DFT results

SnS2 (tin(IV) sulfide) in R-3m, (10-10)-plane biaxial strain: +0.5%; r²SCAN+rVV10; calculated min. direct gap 1.974 eV; vs experiment: unstrained SnS2 (P-3m1): smallest direct gap 2.88 eV (optical measurement)
C4H9NO4Se in Pc, under an applied pressure of 1.5 GPa; HSE06+D3(BJ); calculated min. direct gap 5.245 eV; harmonic average of the effective mass of holes over crystal directions 1.871 m_0
Pb2HgZn2Te5 in R3m; HSE12; calculated min. direct gap 1.490 eV
C4F12O5Sb2 in C2/c, under an applied pressure of 2 GPa; vdW-DF3-opt1; calculated min. direct gap 3.813 eV
C2H6Br2SSe in P21/c, under an applied pressure of 1.5 GPa; DD-r²SCANH; calculated min. direct gap 4.083 eV
corundum-type In2O3 in R-3c; DSH; calculated min. direct gap 3.533 eV; vs experiment: In2O3 (Ia-3): band gap 2.7 eV
Li5HCl4 in I4/mmm, +2% axial strain along [110] at fixed cross-section; r2SCAN; calculated min. direct gap 5.241 eV
SrCaY4O8 in F-43m, -0.8% biaxial strain in the (001) plane; PBEsol; calculated min. direct gap 4.237 eV
C6H4N2Se in P21/c; HSE06+D3(BJ); calculated min. direct gap 4.377 eV
Sr2Ca4SeTe5 in C2/m; HSE06; calculated min. direct gap 3.033 eV; harmonic average of the effective mass of holes over crystal directions 0.355 m_0
Ga4C2SSe in I-4; HSE06; calculated min. direct gap 2.248 eV; harmonic average of the effective mass of holes over crystal directions 0.315 m_0
InBAl2N4 in P3m1; mBJ; calculated min. direct gap 1.850 eV
K4NiPdSe4 in C2/m; r²SCAN50; calculated min. direct gap 4.866 eV
CaPbSn2O6 in Fm-3m; HSE06@PBE; calculated min. direct gap 3.368 eV
MgGeTl2In2O8 in Cm; HSE06; calculated min. direct gap 2.261 eV
CH4N2Se in P21212; DD-r²SCANH; calculated min. direct gap 5.816 eV